kesterite-type Cu2ZnGeTe4 / hybrid DFT (HSE06) / calculated energy band gap 0.54 eV
SrCaPt3Zn (space group R3m) / rMS-RPBEl / density of states N(E) averaged over approximately E_F ± 0.2 eV 0.299 states/eV per atom
ZrGa7 (space group Fm-3m) / hybrid DFT (HSE06) (remark: doubtful) / density of states N(E) averaged over approximately E_F ± 0.2 eV 0.453 states/eV per atom
CaS2 (space group I4/mcm) / DFT (LDA) (remark: without LO-TO splitting) / ω_max(Γ) 483 cm⁻¹
Ti4AuSiN2 (space group P-6m2) / DFT (PBEsol) / C33 338.8 GPa / C44 106.8 GPa / isotropic Poisson ratio (VRH) 0.292 / speed of sound (longitudinal, polycrystalline) 6.601 km/s / aggregate shear-wave velocity V_S 3.578 km/s / elastic Debye temperature θ_D 511.6 K
B2 NiAl (space group Pm-3m) / optB88-vdW / density of states N(E) averaged over approximately E_F ± 0.2 eV 0.412 states/eV per atom / avg. Fermi velocity v_F 7.133 10⁵ m/s
ZrPtSe2Te2 (space group P3m1) / RPA@r²SCAN / formation energy from the elements -0.81 eV per atom
Al3P2As (space group P3m1) / TASK / reciprocal of the direction-averaged inverse hole effective mass 0.359 m₀
Mg2HgI4 (space group R-3m) / vdW-DF2 / G_VRH 6.34 GPa / E_VRH 16.30 GPa / C11 33.86 GPa / C12 11.96 GPa / C13 4.84 GPa
InGaAlP3 (space group P3m1) / DFT (PBEsol) (remark: doubtful) / ⟨ε_∞⟩ 10.05 / directionally averaged long-wavelength refractive index 3.170
MgCdSeS (space group Pmm2), (001) plane strained biaxially by -2.25%, remaining dimensions unchanged / HSE03 / calculated minimum direct energy gap 1.771 eV / strain energy per atom 11.82 meV/atom / ⟨σ_∥⟩ (tension positive) -4.337 GPa
KBa2BiO (space group P4/mmm) / hybrid DFT (HSE06) / calculated minimum direct energy gap 0.729 eV
CuC2P3 (space group Cmcm) / rVV10 / V/N 16.9 Å³ per atom
BaSrSn2N4 (space group I-4) / mBEEF / reciprocal of the direction-averaged inverse hole effective mass 1.306 m₀
Mg2Cd3S5 (space group Imm2), +1% (100) biaxial strain / r²SCAN+D3(BJ)-ATM / V/N 24.2 Å³ per atom
ZnAg3 (space group Pm-3m) / hybrid DFT (HSE06) (remark: without LO-TO splitting) / ω_max(Γ) 161 cm⁻¹
CoPtCu10 (space group C2/m), under 1.5 GPa pressure / DFT (r2SCAN) / length of lattice vector a 7.301 Å / b-axis lattice constant 7.220 Å / lattice constant c 5.657 Å / mass per unit volume 10.46 g/cm3 / avg. NN distance r_NN 2.515 Å / min. Pt–1NN distance 2.567 Å
Na3La2AcTe6 (space group C2/m) / DFT (PBEsol) / reciprocal of the direction-averaged inverse hole effective mass 0.824 m₀ / G_VRH 15.66 GPa / E_VRH 39.61 GPa / maximum zone-centre phonon frequency ω_max of the modelled cell 149.9 cm⁻¹ / alloy formation enthalpy from the R-3m parent compounds NaAcTe2 and NaLaTe2 1.759 meV/atom / isotropic Poisson ratio (VRH) 0.265
Rb2LiIrBr6 (space group P-3m1) / hybrid DFT (HSE06) (remark: doubtful) / reciprocal of the direction-averaged inverse hole effective mass 2.032 m₀
K2PbSTe (space group P2_1/m) / DFT (PBEsol) / V/N 38.0 Å³ per atom
BaSnWO6 (space group P312), fixed SrSnWO6 cell / DFT (PBEsol) / static dielectric constant κ 15.7
Ag3Pd (space group Pm-3m) / EAM (force field) / V/N 16.3 Å³ per atom
Mg4IrRhGe2 (space group P-6m2) / DFT (LDA) / density of states N(E) averaged over approximately E_F ± 0.2 eV 0.324 states/eV per atom
Au5Si (space group P-62m) / hybrid DFT (HSE06) / calculated energy band gap 0.00 eV
MgSnF6 (space group Fm-3m), at 16 GPa / DFT (PBEsol) (remark: without LO-TO splitting) / ω_max(Γ) 784 cm⁻¹
Mg3VO4 (space group P2/c) / hybrid DFT (HSE06) / min. Mg–1NN distance 2.070 Å / d_max from Mg to its first coordination shell 2.124 Å
Zr3In (space group P6_3/mmc) / r²SCAN+SOC / V/N 22.4 Å³ per atom [experimental value: Zr3In (Pm-3m): volume = 22.18 Å³/atom (diffraction)]
MgHgS2 (space group P3m1) / DFT (PBEsol) (remark: without LO-TO splitting) / ω_max(Γ) 329 cm⁻¹
Ga2SbTe3Se (space group Cm) / DFT (PBEsol) / V/N 28.4 Å³ per atom
RhNi2Al3 (space group P4/mmm) / DFT (PBEsol) / lowest optical phonon frequency at Γ (imaginary shown as negative) 129.4 cm⁻¹ / phonon-limited basal-plane resistivity at 300 K 8.342 μΩ-cm / c-axis ρ_e-ph at 300 K 8.441 μΩ-cm / electron-phonon coupling constant λ 0.255 / electron mean free path (EMFP) at 300 K 17.41 nm
LiAgGa2S4 (space group I-42m) / DFT (r2SCAN) (remark: doubtful) / reciprocal of the direction-averaged inverse hole effective mass 0.968 m₀
Sc3Au2Rh (space group P4/mmm) / DFT (r2SCAN) / density of states N(E) averaged over approximately E_F ± 0.2 eV 0.664 states/eV per atom / free-carrier plasma energy averaged over all directions 5.614 eV / ħω_p,ab 6.004 eV / Drude plasma energy ħω_p along the c axis 4.740 eV / directionally averaged resistivity–mean free path product 9.775 10⁻¹⁶ Ω m² / ab-plane ρ × λ 8.749 10⁻¹⁶ Ω m²